Computed values

WVS2Se2 (P-6m2); DFT (LDA) (remark: doubtful); volume 17.9 Å³/atom
KBaSc2O6 (P4/mmm); DFT-PBEsol; volume 14.2 Å³/atom
ordered In0.5Ga0.5YN2 (R3m), +3.6% [11-20] uniaxial strain; PET-OMAD-S+D3(BJ) (machine-learned potential); volume 15.5 Å³/atom
HgGa2Se2 (R-3m); PET-OMat-S (machine-learned potential) (remark: doubtful: it relaxed to a cell whose proportions differ from the given one's by over 8%); volume 31.0 Å³/atom
Y6C3Se2S (C2/m), +1% isotropic strain within the (001) plane; DFT-PBEsol; volume 19.4 Å³/atom
V6CN2 (P312); BEEF-vdW; volume 10.7 Å³/atom
ZnO, +2.4% isotropic strain within the (10-10) plane; rigid-ion Morse (force field); volume 11.8 Å³/atom; vs measured: unstrained ZnO (P63mc): volume = 11.90 Å³/atom (298 K, diffraction)
rock-salt TaC (Fm-3m); r2SCAN-L; volume 11.2 Å³/atom; vs measured: volume = 11.04 Å³/atom (diffraction)
Sn3SeS5 (R3), -2.25% [11-20] uniaxial strain; r2SCAN+D3(BJ); volume 23.3 Å³/atom
Pb2SrS3 (P-3m1); WC; volume 26.5 Å³/atom
Cd5Hg3S8 (P3m1); r2SCAN+D3(BJ)-ATM+SOC; volume 25.2 Å³/atom
L21 TiCu2Al, +1.5% [110] uniaxial strain; HISS; volume 13.5 Å³/atom; vs measured: unstrained TiCu2Al (Fm-3m): volume = 13.66 Å³/atom (diffraction)